First-principles data

orthorhombic Ca3GeO (Imma) was studied in DFT (PBEsol), where its mean atomic volume equals 20.4 Å³/atom. Experimentally, Ca3GeO (Pm-3m) has a volume of 21.14 Å³/atom (diffraction).
Within DFT (PBE), rhombohedral InScO3 (R3c) is found to have a mean atomic volume of 12.6 Å³/atom.